hexagonal KLiS in P6$_3$/mmc by LDA => atomic volume 21.0 A^3/atom
trigonal BaLaZn$_2$Sn$_2$ in P-3m1 by vdW-DF3-opt2 => atomic volume 28.4 A^3/atom
tetragonal Sc$_2$RuIn in P4/mmm, at a pressure of 3 GPa by HSE06 => atomic volume 18.8 A^3/atom; vs experiment: Sc2RuIn (P4/mmm) at ambient pressure: volume = 19.23 Å³/atom (293 K, diffraction)
kesterite-type ZnAg₂GeS₄ by PBEsol => atomic volume 20.9 A^3/atom
InPS3 in Cmc21 by r²SCAN+D3(BJ) => atomic volume 20.8 A^3/atom
trigonal Sc$_2$C (discandium carbide) in P-3m1, (0001) in-plane biaxial strain of +0.5% by r²SCAN+D3(BJ)-ATM => atomic volume 18.0 A^3/atom
tetragonal VAuGa$_2$ in P4/mmm by PBEsol => atomic volume 14.9 A^3/atom
tetragonal MgAg$_2$GeSe$_4$ in I-4, under uniaxial strain of -0.8% in the [100] direction by HSE06 => atomic volume 26.0 A^3/atom
tetragonal AgNi$_4$Zn$_5$ in P4/mmm by MACE-MPA-0 (machine-learned potential) => atomic volume 12.9 A^3/atom
NaLi2MoF6 in R-3, +1.5% uniaxial strain along [0001] by PBEsol => atomic volume 12.1 A^3/atom
rhombohedral In$_4$NPAs$_2$ in R3m, under uniaxial strain of +2% in the [1-100] direction by PBEsol => atomic volume 24.3 A^3/atom
tetragonal Cd$_4$SeSPo$_2$ in I-4 by rVV10 => atomic volume 33.5 A^3/atom
hexagonal close-packed zirconium by r2SCAN => atomic volume 23.5 A^3/atom; vs experiment: volume = 23.28 Å³/atom (diffraction)
monoclinic CdInGaSe$_2$Te$_2$ in C2 by HSEsol => atomic volume 30.2 A^3/atom
tetragonal La$_2$TaVO$_8$ in I-4m2 by PBEsol => atomic volume 15.6 A^3/atom
tetragonal Ti$_5$Fe in P4/mmm by r2SCAN => atomic volume 15.7 A^3/atom